wurtzite magnesium selenide, -0.75% (112̄0) biaxial strain | r2SCAN | a-axis lattice constant 4.207 Å | c lattice constant 6.762 Å | crystal density 3.284 g/cm^3 | nearest-neighbor distance averaged over all atoms 2.566 Å | smallest first-neighbour distance of magnesium 2.566 Å | longest Mg–neighbour distance in the first coordination sphere 2.573 Å; vs experimental value: unstrained MgSe (hexagonal, P63mc): a = 4.145, c = 6.723 Å; unstrained MgSe (rock salt, Fm-3m): density 4.21 g/cm³
TlNa₂KBr₂Cl₂ [P2/m, monoclinic] | PBEsol+D3 | theoretical band gap 3.51 eV
Sn₅GeSiC [Pm, monoclinic] | optB86b-vdW | DOS within ~0.4 eV of E_F 0.281 states/eV per atom
ZnSrP [C2/m, monoclinic] | PET-OMat-S (machine-learned potential) (remark: without LO-TO splitting) | ω_max(Γ) 234 cm-1
GaZnHf₂ [Amm2, orthorhombic] | PET-OMat-S (machine-learned potential) | G_H 61.33 GPa | Hill-averaged Young's modulus 155.9 GPa | ν_VRH 0.271 | longitudinal wave velocity of the polycrystalline aggregate 4.206 km/s | isotropic aggregate V_S 2.357 km/s | Debye temperature from elastic constants 295.3 K
PbRhHfLi [F4̄3m, cubic] | MS2 | harmonic mean of the directional hole effective masses 0.558 m_e
magnesium gallium selenide [P4̄2m, tetragonal] | PBEsol (remark: doubtful) | harmonic mean of the directional hole effective masses 0.804 m_e
Ga₄SiGeS₂ [I4̄, tetragonal] | HSE06 | formation energy from the elements -0.34 eV/atom
TiNbRu6 [P4/mmm] | r2SCAN | formation energy from the elements -0.18 eV/atom
Cu2ZnI4 [P-42m] | PBEsol (remark: doubtful) | electron effective mass 0.22 m_e
MgSb₂ [I4₁22, tetragonal] | optB86b-vdW | mean atomic volume 30.7 A^3/atom
platinum monosulfide [P4₂/mmc, tetragonal], pressurized to 9 GPa | HSEsol | mean atomic volume 17.2 A^3/atom; vs experimental value: PtS (P42/mmc) at ambient pressure: volume 18.36 Å³/atom (diffraction)
NbPt [Pmma], +1.8% shear strain between [010] and [001] | PET-OMat-S (machine-learned potential) (remark: without LO-TO splitting) | ω_max(Γ) 198 cm-1
K3Au2I [P4/mmm] | PBEsol | mean atomic volume 32.2 A^3/atom
Mg₄CdS₄Se [I4̄m2, tetragonal], (110)-plane biaxial strain: -4.5%, cell clamped out of plane | r2SCAN (remark: without LO-TO splitting) | ω_max(Γ) 433 cm-1
Ga₂In₅Sb₃As₄ [R3m, rhombohedral], -3.6% [0001] uniaxial strain | r2SCAN (remark: without LO-TO splitting) | ω_max(Γ) 257 cm-1
BiMgCsBr₆ [P312, trigonal] | HSE06 | theoretical direct band gap 4.485 eV
TiGa₂Al₂O₈ [C2/m, monoclinic] | LDA (remark: doubtful: it includes the strain energy of another functional's geometry) | E_mix (ref. Ga₄TiO₈ and Al₄TiO₈, both C2/m) 11.25 meV/atom
LaFClI [R3m] | r2SCAN+D3(BJ) | formation energy from the elements -3.15 eV/atom
Co₃ScB₂ [P6/mmm, hexagonal], +2% [112̄0] uniaxial strain | MACE-MPA-0 (machine-learned potential) (remark: without LO-TO splitting) | ω_max(Γ) 696 cm-1
lithium orthoantimonate [P4̄3n, cubic] | MACE-MPA-0 (machine-learned potential) | ν_VRH 0.362 | longitudinal wave velocity of the polycrystalline aggregate 4.375 km/s | isotropic aggregate V_S 2.032 km/s | Debye temperature from elastic constants 300.6 K
Sc2Te3 [C2/c] | HISS+SOC | mean atomic volume 30.1 A^3/atom; vs experimental value: Sc2Te3 (Fddd): volume 29.41 Å³/atom (298 K, diffraction)
BAl6Sb6As [R3m] | PBEsol | minimum optical phonon frequency ω_min at the Γ point (imaginary modes negative) 29.01 cm-1
Pt3TeS2Se3 [Cm] | rVV10 | mean atomic volume 21.8 A^3/atom